DFT results

Task: estimate the PBE+D3(BJ) result for a sheet of GaSe.
Answer: calculated band gap 1.78 eV

Q: What does optB88-vdW give for a 2D sheet of bismuth(III) bromide (BiBr3)?
A: The calculated band gap is 2.98 eV.

Q: What does HSE06@PBE give for CdZnSSe (11-20) (R3m, no. 160) (8.2 Å film)?
A: The calculated band gap is 2.55 eV.
As measured, Cd0.5Zn0.5S0.5Se0.5 (wurtzite, P63mc) has a band gap of 2.43 eV (film, 300 K, optical transmission).

Task: estimate the HSE06 result for a 2D sheet of AlNbN2Br2 (Pm, no. 6) (2 layers).
Answer: calculated band gap 1.97 eV

Task: estimate the PBE+D4 result for 4H-carborundum.
Answer: calculated band gap 2.41 eV
Measurements on it find a band gap of 3.1 eV (4H, 298 K).

Q: What does MS2 give for LiAg3Cl4 (100) (C2/m, no. 12) (19.1 Å film)?
A: The calculated band gap is 1.86 eV.

Q: What does HSE06@PBE give for Y2STe2 (Amm2, no. 38)?
A: The calculated band gap is 1.50 eV.

Task: estimate the PBE result for SnGeSi (100) (Imm2, no. 44) (6.2 Å film, hydrogen-capped).
Answer: calculated band gap 1.25 eV

Task: estimate the HSE06 result for BaSrTe2O6 (Pm, no. 6).
Answer: calculated band gap 3.07 eV

Task: estimate the r²SCAN result for ordered BeTe0.5Se0.5 (P-4m2, no. 115).
Answer: calculated band gap 2.29 eV

Q: What does HSE06@PBE give for NbNO (C2/m)?
A: The calculated band gap is 2.84 eV.
When NbNO (P21/c) is measured, the band gap is 2.1 eV (film).

Q: What does HSE03 give for rocksalt lithium hydride (110) (9.8 Å film)?
A: The calculated band gap is 3.71 eV.

Task: estimate the HSE06@PBE result for Cd2In3AlO8 (R-3m, no. 166).
Answer: calculated band gap 2.66 eV

Task: estimate the HSE06@PBE result for InGa2P3 (11-20) (P3m1, no. 156) (7.9 Å film).
Answer: calculated band gap 1.94 eV

Task: estimate the HSE06 result for half-Heusler LiCdAs (110) (11.2 Å film).
Answer: calculated band gap 1.05 eV

Q: What does LDA give for Fe3Ge (111) (Pm-3m, no. 221) (4.2 Å film)?
A: The calculated band gap is 0.00 eV.